Calculated properties

Formula  Space group  System  Theory  Remark  Result  observed
AuPt  P-6m2, No. 187  Cu-for-Au substitution (Cu_Au), on 1 of 18 sublattice sites  PET-OMat-S (machine-learned potential)  -  substitution energy -0.4 eV  -
In3GaAs2Sb2  Cm  (010) surface, 11.0 Å film  r2SCAN  -  ionization potential 4.9 eV  -
LiNaSiH6  F-43m, No. 216  (1 1 0) face, 7.5 Å thick film  PBE  -  conduction band minimum below the vacuum level 2.9 eV  -
ZnMg5O6  Cmmm, No. 65  (0 1 0) face, 12.7 Å thick film  r2SCAN  -  calculated minimum vertical band gap 4.141 eV  -
Al3GaAs4  P-43m  -  r²SCAN+D3(BJ)  doubtful: it includes the strain energy of another functional's geometry  E_form -0.6 eV per atom  -
Ru2NiCu  R-3m  (11-20) surface, 7.8 Å film  PBE  doubtful: it includes the strain energy of another functional's geometry  surface energy per unit area 2.3 J m⁻²  -
HfSiTe4  Cmc21  (110) surface, 3.8 Å film  PBE  -  surface energy per unit area 0.3 J m⁻²  -
C11b MoSi2  -  (1 1 0) face, 11.3 Å thick film  PBE  doubtful: it includes the strain energy of another functional's geometry  surface energy per unit area 2.2 J m⁻²  -
Ru  Fm-3m  Al substituting for Ru, 1 in 27  PBE  -  substitution energy -1.0 eV  -
ordered Sc0.25Ga0.75N  Pm-3m, No. 221  -  PBE  -  mixing energy relative to ScN and GaN in the Fm-3m structure 72.00 meV/atom  -
Pd2ScNa  P4/mmm, No. 123  (1 1 0) face, 9.1 Å thick film  PBE  -  surface energy per unit area 0.8 J m⁻²  -
In3Sc2YN6  C2/m, No. 12  (1 0 0) face, 20.9 Å thick film  r2SCAN  -  average distance from each atom to its closest neighbor 2.279 Å; z_max − z_min of the slab's atomic positions 18.77 Å; smallest interatomic separation 2.202 Å  -
CdZnSeTe  R3m  (11-20) surface, 4.3 Å film  PBE  -  conduction band minimum below the vacuum level 3.4 eV  -
WSSe  R3m, No. 160  2D sheet, 1 ML  LDA  -  calculated E_gap 1.8 eV  WSSe (R3m): optical gap 1.77 eV (film, 1 layer, 295 K, micro-photoluminescence peak)
HgGeCl6  -  sheet  PBE+D3  doubtful: it includes the strain energy of another functional's geometry  E_form -0.7 eV per atom  -
diopside (MgCaSi2O6)  C2/c, No. 15  Bi-for-Mg substitution (Bi_Mg), on 1 of 4 sublattice sites  PBE+D3  -  total spin moment m_s of the cell 1 μ_B; largest local magnetic moment (spin contribution) 0.883 μ_B  -
β-Ge3N4  P63/m, No. 176  (0001) face, 4.7 Å thick film  PBE  -  average distance from each atom to its closest neighbor 1.802 Å; z_max − z_min of the slab's atomic positions 3.830 Å; smallest interatomic separation 1.744 Å  -
In2Ga3Sb5  P1  neutral Sb vacancy (site 2 of 5), 30-atom cell, from the pure elements  PBEsol  doubtful: it includes the strain energy of another functional's geometry  E_f 1.9 eV  -
ordered GaP0.4As0.6  Cm, No. 8  Si-for-As substitution (Si_As) (site 2 of 3), on 1 of 9 sublattice sites  PBE  doubtful  substitution energy 1.3 eV  -
GaPtFeMn  F-43m, No. 216  -  PBE  -  volume per atom 13 Å3/atom  -
InTi4C2Sb  P-6m2, No. 187  (11-20) face, 8.0 Å thick film  LDA  -  vacuum work function 4.0 eV  -
ordered NbW0.5Mo0.5  Cmm2, No. 35  -  PBEsol  -  density of states within about 0.2 eV of the Fermi energy 0.650 states/eV per atom  -
ordered Pt3Si0.5Ge1.5  C2/m, No. 12  -  PET-OMat-S (machine-learned potential)  -  polycrystalline transverse sound velocity 1.934 km s⁻¹; θ_D from elastic constants 256.1 K  -
Nb3Ta2HfN6  Pm, No. 6  neutral vacancy on the Nb sublattice (V_Nb) (site 1 of 3), supercell size: 24 atoms, reference: pure elements  LDA  doubtful: it includes the strain energy of another functional's geometry  E_f 2.4 eV  -